Computed values

Within HSE06 hybrid DFT, TiRh2Cu (P4/mmm) is found to have a bulk modulus K of 219 GPa. Within HSE06 hybrid DFT, Al1 Pt2 Sr1 Zn1 (I-4m2, no. 119) is found to have a bulk modulus K of 94 GPa. Within DFT (PBEsol), Br1 Cl5 Rb2 V2 (Amm2, no. 38) (remark: not the ground state) is found to have a bulk modulus K of 21 GPa. Within DFT (PBEsol), Ba1 S3 Ti1 (C2/m, no. 12) is found to have a bulk modulus K of 49 GPa. When Ba1 S3 Ti1 (P63/mmc) is measured, the bulk modulus is 55.4 GPa (powder, synchrotron XRD in a diamond anvil cell). Within HSE06 hybrid DFT, MgSc2Ir (P4/mmm) is found to have a bulk modulus K of 73 GPa. Cd2Sb2O7 (C2/m) was studied in Hartree-Fock, where its bulk modulus K equals 99 GPa. Al4 B1 Ga3 N8 (P3m1, no. 156) was studied in PET-MAD-S 1.6 (machine-learned potential), where its bulk modulus K equals 204 GPa. Within HSE06 hybrid DFT, Bi2 Sc1 V2 Zr1 (I4mm, no. 107) is found to have a bulk modulus K of 105 GPa. Within DFT (PBEsol), ScHf2Rh3 (P4/mmm) is found to have a bulk modulus K of 169 GPa. Within DFT-LDA, Cd1 Se1 Sn1 (P3m1, no. 156) is found to have a bulk modulus K of 53 GPa. Mn2 W1 (Fd-3m, no. 227) was studied in DFT (PBEsol), where its bulk modulus K equals 328 GPa. Within SevenNet-0 (machine-learned potential), PtZnAg2 (P-6m2) is found to have a bulk modulus K of 119 GPa.